Computed values

crystal & symmetry & system & theory & remark & result & lab value \\
\hline
SrFe12O19 & P63/mmc & - & HSEsol & - & calculated band gap 2.54 eV & smallest direct gap = 1.7 eV \\
zirconium trisulphide & P2₁/m & - & HSEsol & - & maximum phonon frequency at Γ with the non-analytical term correction 558 cm^-1 & - \\
magnesite (magnesium carbonate) & - & - & B3LYP & - & c33 153 GPa; c44 52.5 GPa; c66 89.3 GPa & C33 = 156 GPa (magnesite), C44 = 54.8 GPa (magnesite, 298 K), C66 = 93 GPa (Brillouin scattering) \\
hP12-WB2 & P63/mmc & - & revPBE & - & unit cell dimension a 3.028 angstrom; c lattice constant 14.097 angstrom & a = 2.981 Å (powder, 300 K, X-ray diffraction) \\
demicheleite-(Cl) (bismuth thiochloride) & - & - & B3LYP & it relaxed far from the starting structure & unit cell dimension a 7.905 angstrom; unit cell dimension b 4.063 angstrom; c lattice constant 12.760 angstrom & a = 7.75, b = 3.994, c = 9.976 Å (powder X-ray diffraction, on the paper's own axes) \\
Ba₂V₂Te₂O₁₁ & P2₁/m & - & MS2 & - & formation enthalpy -2.25 eV per atom & - \\
RbCu₂VS₄ & Ama2 & r2SCAN-optimized structure & B3LYP & - & calculated smallest valence-to-conduction band separation at the same k-point 2.60 eV & band gap = 1.45 eV (optical measurement) \\
zinc-blende beryllium monosulfide & F4̄3m & - & r2SCAN0 & - & unit cell dimension a 4.856 angstrom & a = 4.862 Å (zinc blende) \\
L12 NbRh₃ & - & - & DFT-PBE & - & unit cell dimension a 3.891 angstrom & a = 3.865 Å (L1_2) \\
zinc-blende mercury(II) selenide & - & - & optB88-vdW & without LO-TO splitting & highest Γ-point phonon frequency 115 cm^-1 & highest zone-centre phonon = 133 cm⁻¹ (90 K, Raman scattering) \\
platinum & - & - & BEEF-vdW & - & longitudinal velocity of sound 3.72 km s⁻¹; transverse speed of sound 1.53 km s⁻¹; Debye temperature 204 K & longitudinal speed of sound = 4.15 km/s, transverse speed of sound = 1730 m/s (293 K), Debye temperature = 226 K (from elastic constants) \\
L12 YPd3 & Pm-3m & - & PET-MAD (a learned potential that was trained on r2SCAN), at its own relaxed structure and not DFT's & - & V/N 17.2 Å³/atom & volume = 16.74 Å³/atom (diffraction) \\
aluminium triiodide & P2₁/c & geometry: r2SCAN-rVV10 & diffusion Monte Carlo & - & cohesive energy per atom 2.71 eV per atom & cohesive energy = 209 kcal/mol, or 2.27 eV per atom (298 K) \\
NaCl-type ytterbium(II) selenide & - & - & PET-OMat, Reuss's bound at 300 K, on a structure that the potential relaxed and DFT didn't & - & B_0 78 GPa & bulk modulus = 61 GPa (powder, high-pressure X-ray diffraction) \\
CsCl-type ammonium chloride & P4̄3m & - & r2SCAN+rVV10 & - & B_0 29 GPa & NH4Cl (solid, Pm-3m): bulk modulus = 17.8 GPa (298 K, adiabatic) \\
K₃Nb₂AsSe₁₁ & Cc & - & rev-vdW-DF2 & - & V/N 27.5 Å³/atom & volume = 27.76 Å³/atom (diffraction) \\
Ta₄AlC₃ & P6₃/mmc & - & vdW-DF-cx & - & B_0 250 GPa & bulk modulus = 260 GPa \\
BaV₂O₆·H₂O & P2₁2₁2₁ & - & rev-vdW-DF2, Reuss's bound, as under hydrostatic pressure & - & B_0 32 GPa & - \\
scheelite-type barium molybdate(VI) & - & - & vdW-DF-cx & - & V/N 16.5 Å³/atom & volume = 16.67 Å³/atom (298 K, diffraction) \\
Ti₂GaN & P6₃/mmc & - & SCAN & - & unit cell dimension a 2.988 angstrom; c lattice constant 13.222 angstrom & a = 3.004 Å (hexagonal) \\
Ti2Ga & P63/mmc & - & vdW-DF2 & - & site-resolved spin magnetic moment of Ti 0.00 Bohr magnetons & - \\
rock-salt caesium fluoride & - & - & r2SCAN+rVV10 & - & B_0 29 GPa & bulk modulus = 23.5 GPa (NaCl structure, 298 K, adiabatic) \\
La2Zr2O7 & Fd-3m & - & optB86b-vdW & - & c33 272 GPa; c44 89.5 GPa; c66 89.5 GPa & - \\
AlB2-type CrB2 & P6/mmm & - & DFT (r2SCAN) & - & unit cell dimension a 2.964 angstrom; c lattice constant 3.082 angstrom & a = 2.973 Å (hexagonal) \\